DFT results

compound  space group  case  method  remark  total (electronic + ionic) dielectric constant  experiment
O3-NaRhO2  -  +0.75% biaxial strain in the (0001) plane  DFT (PBEsol)  -  10.4  -
Y3GaN4  P3m1  at 4 GPa  DFT (PBE)  doubtful  15.1  -
InAlN2  P3m1  +1.5% biaxial strain in the (0001) plane, other dimensions held  DFT (PBE)  doubtful  11.8  -
Na2Sb2TeSe3  Pm  -2% biaxial strain in the (001) plane  DFT (PBEsol)  doubtful  46.7  -
w-BN  -  +0.5% uniaxial strain along [0001]  PBE+D3(BJ)  -  6.8  unstrained BN (phase not stated): static permittivity = 4.1 (298 K)
NaCl-type BaSe  -  +1.5% biaxial strain in the (001) plane, other dimensions held  DFT (PBEsol)  -  14.5  unstrained BaSe (Fm-3m): static permittivity = 10.7
Li5NCl2  R-3m  -0.75% uniaxial strain along [1-100]  r2SCAN meta-GGA  -  9.6  -
Al3PAsSb  P3m1  -  DFT (PBE)  doubtful  12.2  -